Computed values

## Pt4Ag, (101) thin film, around 10 Å thick, {531} surface in the parent cubic setting, substitutional Pd on the outermost Pt sites
LDA results
N(E) within ~0.2 eV of EF: 1.492 states/eV per atom

## GeSi5 [P2/c], neutral Si(Ge), Ge-rich limit, 48-atom supercell
LAK results
remark: doubtful: it includes the strain energy of another functional's geometry
defect formation energy: -0.1 eV

## Ir2CuAl4 [R-3m]
HISS+SOC results
calculated band-gap energy: 0.0 eV

## MgHfAs2 [R-3m], (11-20) facet, film 5.7 angstroms in thickness
r2SCAN+D3(BJ) results
work function Φ: 4.4 eV

## Mn3Co [Fm-3m], (110) surface, 7.9 Å film
HSE06 results
work function Φ: 3.8 eV

## Ag3VSSe3 [R3m], Cl substituting for S, 1 in 4
LAK results
remark: doubtful: it includes the strain energy of another functional's geometry
substitution energy: -0.5 eV

## Sc6Se2S3 [C2/m]
GGA-PBEsol results
N(E) within ~0.4 eV of EF: 0.512 states/eV per atom
arithmetic mean of the Voigt and Reuss shear moduli: 43.40 GPa
Hill-averaged Young's modulus: 111.8 GPa
Poisson's ratio (Hill): 0.288
speed of sound (longitudinal, polycrystalline): 5.942 km s⁻¹
transverse wave speed cT in a polycrystalline solid: 3.243 km s⁻¹

## SrRuSn3 [I4mm], (100) facet, film 7.2 angstroms in thickness
HSE06 results
work function Φ: 3.9 eV

## lanthanum vanadium trioxide [Pnma], As(O) (5-fold site), on 1 of 24 sublattice sites
GGA-PBEsol results
remark: not the ground state
N(E) within ~0.4 eV of EF: 0.472 states/eV per atom
spin polarization ratio near the Fermi energy: 80.14 %
total spin magnetic moment of the cell: 14.98 μ_B
maximum spin magnetic moment on a single atom: 1.453 μ_B

## SrPt2ZnIn [I-4m2], Hg(Zn), on 1 of 5 sublattice sites
HSE06 results
substitution energy: 0.5 eV

## MgWRh6 [P4/mmm], neutral W(Rh) (site 1 of 2), vs. pure elements, 32 atoms/cell
OFR2 results
remark: doubtful: it includes the strain energy of another functional's geometry
defect formation energy: 0.6 eV

## RbCdIrCl6 [P312], (11-20) facet, film 9.8 angstroms in thickness
LDA results
conduction band minimum below the vacuum level: 5.5 eV

## AuAl [I4/mcm], (100) facet, film 13.1 angstroms in thickness
PET-MAD-S 1.6 (machine-learned potential) results
surface energy: 0.6 J m-2

## ZnSiO3 [Pnma]
r2SCAN+rVV10 results
calculated direct gap Eg,dir: 4.689 eV

## Al2YBiO6 [Cm]
WC results
calculated band-gap energy: 2.6 eV

## Hf3CN2 [P4/mmm], neutral V(N) (site 1 of 3), vs. pure elements, 48 atoms/cell
r²SCAN results
remark: doubtful
defect formation energy: 3.8 eV

## NaCu2H2Se2O10 [C2/m]
r²SCAN results
a: 9.380 Å
unit-cell edge length b: 6.237 Å
unit-cell edge length c: 7.756 Å

## LiBaP [P6_3/mmc], (11-20) facet, film 11.2 angstroms in thickness
HSE06 results
calculated direct gap Eg,dir: 1.310 eV

## Sr2PdAuIn4 [Amm2]
GGA-PBEsol results
cell volume per atom: 24 A^3/atom

## InAl3PAs3 [P3m1], S(P) (next to 3 Al and 1 In), on 1 of 6 sublattice sites
HSE06 results
remark: doubtful
calculated largest energy gap near the Fermi level: 1.280 eV

## FeCoPtNi [I-4m2], (100) facet, film 5.5 angstroms in thickness
PET-OMat-S (machine-learned potential) results
surface energy: 2.3 J m-2

## BaCdBiF, (100) film, about 9 Å thick (on the ordered crystal's own axes), with Sb for the outermost Bi
HLE16 results
ionisation energy: 3.7 eV

## CsRbAs3 [Fmmm]
HSE06 results
calculated largest energy gap near the Fermi level: 0.890 eV
calculated occupied-unoccupied gap: 0.890 eV

## Rh5Co [P-3m1], (10-10) facet, film 4.6 angstroms in thickness
GGA-PBEsol results
work function Φ: 5.0 eV

## palladium(II) metaarsenate [P-31m], (11-20) facet, film 9.8 angstroms in thickness
r²SCAN results
calculated direct gap Eg,dir: 0.443 eV

## Ba4SrIn6 [P-6m2], neutral V(In) (5-fold site), 33-atom supercell
HSE06 results
N(E) within ~0.4 eV of EF: 0.506 states/eV per atom

## FePt [C2/m]
rev-vdW-DF2 results
magnetic moment: 1.6 Bohr magnetons per atom
experimental value: FePt (P4/mmm): saturation moment per atom = 1.7 μB (magnetization)

## AcCN2F [P2_1/m]
r²SCAN results
formation energy: -2.0 eV atom⁻¹

## FeIr6Pt [P4/mmm], neutral Pt vacancy, 32-atom cell
HSE06 results
N(E) within ~0.4 eV of EF: 0.740 states/eV per atom
maximum spin magnetic moment on a single atom: 3.684 μ_B

## CoAuAgSn2 [P3m1]
r²SCAN results
N(E) within ~0.4 eV of EF: 0.390 states/eV per atom
spin polarization ratio near the Fermi energy: -23.22 %
maximum spin magnetic moment on a single atom: 0.597 μ_B

## Pd5SnSe2, neutral Se vacancy in a sheet, 32-atom cell
r²SCAN results
height difference Δz between the highest and lowest atoms: 6.947 Å
average nearest-neighbor outward relaxation at the defect site: -0.023 Å
largest displacement magnitude among host-lattice atoms: 0.051 Å

## Y3Cu4Zn2 [C2/m]
SevenNet-l3i5 (machine-learned potential) results
cell volume per atom: 19 A^3/atom